Calculated properties

r2SCAN+D3(BJ) gives ordered KLiCdSe1.5S0.5 (space group C2, #5) an effective mass of electrons of 0.23 m0.

r2SCAN meta-GGA gives GaCuSTe (space group I212121, #24) (remark: without LO-TO splitting) a maximum zone-center phonon frequency (no LO-TO splitting) of 302 1/cm.

DFT (PBEsol) predicts that Ga3AlN3As (space group Pm) has a lowest zone-center optical phonon frequency (negative if imaginary) of 59.74 1/cm.

r2SCAN meta-GGA predicts that MgAu2GeS2Se2 (space group C2) has a mean distance d_avg of the 4 nearest atoms from the Mg site of 2.541 Å.

DFT (PBEsol) gives Al5Mo3 (space group Cmmm, #65) a Debye temperature from elastic wave velocities of 481.4 K.

DFT-LDA predicts that Ir3V2 (space group I4/mmm, #139) has a computed electronic band gap of 0.00 eV.

PBEsol+SOC predicts that N2H8AtCl (space group F-43m) (at 1.5 GPa) has an average volume per atom of 11.0 Å³ per atom.

r2SCAN+SOC gives monoclinic Nb6C5 (space group C2/m) a formation enthalpy of -0.75 eV/atom.

MEAM (force field) predicts that Pt4Cu (space group I4/m, #87) (-1.6% equibiaxial strain in (001)) has an average volume per atom of 14.4 Å³ per atom.

HSE06 hybrid DFT gives LiO (lithium peroxide) (space group P42/mnm, #136) (uniaxial [100] strain of +1.6%, laterally clamped) a computed direct band gap of 5.922 eV, an energy difference ΔE with respect to the unstrained lattice of 0.458 meV/atom and a σ_uniaxial (tensile > 0) of 0.951 GPa. Experiment gives unstrained LiO (P63/mmc) an optical gap of 3.0 eV (powder, 295 K, UV/Vis diffuse reflectance).

vdW-DF2 gives GaZn2AgBa (space group Imm2, #44) (4 GPa) a computed electronic band gap of 0.00 eV.

HSEsol+SOC predicts that Cd4PbTe2Se3 (space group Cm, #8) has a computed electronic band gap of 1.78 eV.